Calculated properties

[HSE12] Mg₃ZnY₂Si₄ [Fmmm, orthorhombic]: density of states within about 0.4 eV of the Fermi energy = 0.229 states/eV per atom, Hill-averaged shear modulus GH = 46.45 GPa, polycrystalline Young's modulus (Hill) = 116.4 GPa, highest phonon frequency at q = 0 for the cell used in the calculation = 492.8 cm^-1, polycrystalline Poisson's ratio ν (Hill average) = 0.253, longitudinal sound speed in the polycrystalline material = 6.187 km/s
[DFT (PBEsol)] TiNbSi₂As₂ [P4mm, tetragonal]: density of states within about 0.2 eV of the Fermi energy = 0.308 states/eV per atom, Hill-averaged shear modulus GH = 110.5 GPa, polycrystalline Young's modulus (Hill) = 266.8 GPa, elastic constant C11 = 279.3 GPa, elastic constant C12 = 94.75 GPa, elastic constant C13 = 77.50 GPa
[DFT (PBEsol)] CsRbK₂Au₂Sb₂ [Pm, monoclinic], (001)-plane biaxial strain: -0.5%: lowest zone-center optical phonon frequency (negative if imaginary) = 27.79 cm^-1
[optB86b-vdW] Be₂PN₃ [Cmc2₁, orthorhombic], uniaxially strained by +1.5% along [001]: computed minimum vertical band gap = 5.128 eV
[vdW-DF2] anticotunnite Li₂O, (001)-plane biaxial strain: -1.2%: average volume per atom = 8.2 Å3/atom [expt.: unstrained Li2O (Fm-3m): volume 8.23 Å³/atom (diffraction)]
[optB86b-vdW] Pb₃CdSTe₃ [R3m, rhombohedral] (remark: doubtful: it includes the strain energy of another functional's geometry): E_form = -0.43 eV per atom
[DFT (r2SCAN)] Ca₂V₂O₇ [C2/m, monoclinic]: unit-cell parameter a = 7.221 Å, cell length b = 9.258 Å, unit-cell edge length c = 4.951 Å, density = 3.019 g/cm3, average nearest-neighbor distance = 1.815 Å, lattice parameter β (conventional cell) = 102.3 deg
[optB88-vdW] SrMg₂InSn [I4mm, tetragonal]: density of states within about 0.2 eV of the Fermi energy = 0.263 states/eV per atom
[PET-OMat-S (machine-learned potential)] CaAuCd3 [I4mm]: lowest zone-center optical phonon frequency (negative if imaginary) = 52.19 cm^-1
[N12] AgGaAl₅ [P4/mmm, tetragonal]: average volume per atom = 17.2 Å3/atom
[hybrid DFT (HSE06)] ZnHfS₃ [R-3c, rhombohedral]: transverse elastic wave velocity in the polycrystal = 2.768 km/s, θD from elastic constants = 334.1 K
[DFT (r2SCAN)] LaPdSi [P6₃/mmc, hexagonal]: density of states within about 0.2 eV of the Fermi energy = 0.825 states/eV per atom, direction-averaged Drude plasma frequency = 4.513 eV, free-carrier plasma energy in the ab plane = 5.323 eV, ωp ∥ c = 2.107 eV, mean ρ0 × λ over crystal directions = 13.79 10⁻¹⁶ Ω m², bulk resistivity × MFP, basal plane = 10.22 10⁻¹⁶ Ω m²
[HSE06+D3] Bi₂STeI₂ [P3m1, trigonal]: density = 6.380 g/cm3, average nearest-neighbor distance = 2.997 Å, unit-cell parameter a = 4.243 Å, unit-cell edge length c = 13.88 Å, average of the 3 shortest interatomic distances from the I site = 3.236 Å
[DFT (r2SCAN)] TaNb3CN [Imm2]: density = 9.651 g/cm3, average nearest-neighbor distance = 2.101 Å, unit-cell parameter a = 4.372 Å, cell length b = 4.433 Å, unit-cell edge length c = 8.624 Å, average of the 3 shortest interatomic distances from the Nb site = 2.176 Å
[PET-MAD-S 1.6 (machine-learned potential)] Mg3HgSe4 [P-43m], +1.6% biaxial strain in the (111) plane: average volume per atom = 27.7 Å3/atom
[rVV10] TiMoSSe₃ [P3m1, trigonal]: average volume per atom = 21.3 Å3/atom
[DFT (PBEsol)] Al₂S₂IBr [Cm, monoclinic], applied [010]–[100] shear of +2.4%: computed energy gap = 1.76 eV
[DFT (r2SCAN)] ordered CdS₀.₇₅Te₀.₂₅ [Cm, monoclinic], uniaxially strained by -0.5% along [100]: ΔE vs. the undeformed cell = 0.092 meV/atom, uniaxial stress (tension positive) = -0.214 GPa
[PET-OMAD-S (machine-learned potential)] InGa5Al2As8 [R3m]: average volume per atom = 23.5 Å3/atom
[hybrid DFT (HSE06)] BaCa3O4 [Cmmm], on the lattice of BaSr3O4: average nearest-neighbor distance = 2.586 Å, average of the 6 shortest interatomic distances from the Ca site = 2.602 Å
[DFT (LDA)] eta-Ti₃N₂ [R-3m, rhombohedral]: average volume per atom = 10.7 Å3/atom
[hybrid DFT (HSE06)] Cu₂GeS₃ [Imm2, orthorhombic], uniaxially strained by +1.2% along [001]: ΔE vs. the undeformed cell = 0.491 meV/atom, uniaxial stress (tension positive) = 0.708 GPa
[hybrid DFT (HSE06)] BaSn₂Ge₂ [I4/mmm, tetragonal]: lowest zone-center optical phonon frequency (negative if imaginary) = 59.19 cm^-1
[DFT (r2SCAN)] Zn₃In₂O₆ [R3m, rhombohedral]: E_form = -1.65 eV per atom
[vdW-DF-C09] B3 MgSe, (001)-plane biaxial strain: -1.6%: ΔE vs. the undeformed cell = 1.975 meV/atom, average in-plane stress (tensile positive) = -0.759 GPa
[DFT (r2SCAN)] TaPt [Pmma, orthorhombic], uniaxially strained by -1% along [001]: unit-cell parameter a = 4.662 Å, cell length b = 2.794 Å, unit-cell edge length c = 4.950 Å, density = 19.37 g/cm3, average nearest-neighbor distance = 2.794 Å, min. Ta–1NN distance = 2.794 Å
[DFT (PBEsol)] SrMgZn [P4/nmm]: average volume per atom = 27.2 Å3/atom
[r2SCAN+D4] SrZn₂O₃ [Immm, orthorhombic] (remark: without LO-TO splitting): highest-frequency Γ mode without LO–TO splitting = 593 cm^-1
[B3PW91] ordered AlP₀.₇₅Sb₀.₂₅ [Amm2, orthorhombic], uniaxially strained by -1.2% along [100]: computed energy gap = 1.29 eV
[r2SCAN+D3(BJ)] KLiGa₂S₄ [I-4, tetragonal]: hole conductivity effective mass (directional harmonic mean) = 1.071 m0
[DFT (r2SCAN)] Sc₂Te₃ [R-3c, rhombohedral]: E_form = -1.42 eV per atom
[optB88-vdW] Zr4CN3 [Pmmm]: average volume per atom = 12.4 Å3/atom